DFT (r2SCAN) run on Mg4AsBr5 (P-62m) finished: cell volume per atom = 28.8 Å³/atom
HSE06@PBE run on InAl₂N₃ (P3m1, #156) finished: computed largest energy gap near the Fermi level = 1.637 eV, computed highest occupied to lowest unoccupied eigenvalue gap = 1.637 eV
DFT (PBEsol) run on ordered Sn₀.₂₅Si₀.₇₅C (P3m1, #156), (112̄0)-oriented surface, 6.4 Å thick film finished: surface energy γ = 2.19 J/m2
DFT (PBE) run on NiCuAl (F4̄3m, #216), (110)-oriented surface, 9.9 Å thick film finished: vacuum work function = 4.33 eV
revTPSS run on ScGaMgO₄ (R3m, #160), (112̄0)-oriented surface, 8.3 Å thick film finished: EA = 2.58 eV
PBEsol+D3(BJ) run on fluorite-type BaCl₂, (110)-oriented surface, 12.9 Å thick film finished: ionization energy = 5.86 eV
DFT (PBEsol) run on Ge2SSe (P21/m), sheet, 2 layers finished: computed E_g^dir = 1.185 eV [expt.: bulk Ge2SSe (alloy, Pnma): smallest direct gap = 1.38 eV (polarised absorption and photoreflectance)]
hybrid DFT (HSE06) run on BiSbSe₃ (R3m, #160), 2D slab, 1L (remark: doubtful) finished: ionization energy = 5.99 eV
PBE+D3(BJ) run on ordered Mg₀.₅Zn₀.₅O (P3m1, #156), (112̄0)-oriented surface, 8.2 Å thick film finished: computed E_g^dir = 2.118 eV [expt.: Mg0.5Zn0.5O (alloy, P63mc): band gap = 4.5 eV (film)]
DFT (PBE) run on Cd4Se2STe (Pmm2) finished: transverse sound velocity v_t of the polycrystalline aggregate = 1.688 km s⁻¹, θ_D from the mean sound velocity = 181.2 K
DFT-LDA run on SrLi₄CTe (R3m, #160), (112̄0)-oriented surface, 6.4 Å thick film (remark: doubtful: the cells may differ in a second way, such as a distortion that only some of them made, so their differences needn't come from the stated change) finished: surface energy γ = 0.67 J/m2
DFT (r2SCAN) run on Ga₂PN (P4̄m2, #115) (remark: doubtful: it includes the strain energy of another functional's geometry) finished: alloy formation enthalpy from the F4̄3m parent compounds GaP and GaN = 247.2 meV per atom
HSE06@PBE run on GaAlGeO₅ (Pc, #7) finished: computed largest energy gap near the Fermi level = 4.652 eV, computed highest occupied to lowest unoccupied eigenvalue gap = 4.652 eV
revPBE run on NaSbTe₂ (R3̄m, #166), neutral copper interstitial, 28-atom supercell (remark: doubtful) finished: total magnetization of the cell = 0.388 μ_B, largest on-site spin moment = 0.025 μ_B
DFT (PBE) run on Si2CGe (R3m), (11-20) surface, 8.3 Å film (remark: doubtful: it includes the strain energy of another functional's geometry) finished: surface energy γ = 0.35 J/m2
hybrid DFT (HSE06) run on Al₂O₃ (R3m, #160), (112̄0)-oriented surface, 6.0 Å thick film finished: EA = 1.97 eV [expt.: Al2O3 (phase not stated): electron affinity = 1.92 eV]